First-principles data

Compound & Symmetry & Case & Theory & Result & measured \\
\hline
CS14 & R-3m & -1.5% biaxial strain parallel to (0001) & HSE06+D3 & a 10.88 Å; lattice parameter c 11.99 Å; crystal density 1.867 g/cm3; average nearest-neighbor distance 1.938 Å; shortest bond length from C to its first coordination sphere 1.542 Å; maximum first-shell bond length around carbon 1.542 Å & unstrained CS14 (R-3m): a = 10.668, c = 11.551 Å (diffraction) \\
cobalt phosphoselenide (CoPSe) & P2_1/c & at 12 GPa & hybrid DFT (HSE06) & a 5.608 Å; cell length b 5.428 Å; lattice parameter c 5.567 Å; crystal density 6.849 g/cm3; average nearest-neighbor distance 2.204 Å; shortest bond length from P to its first coordination sphere 2.172 Å & CoPSe (pyrite-type derivative, Pa-3): density = 6.29 g/cm³ (298 K, high-pressure modification, X-ray density) \\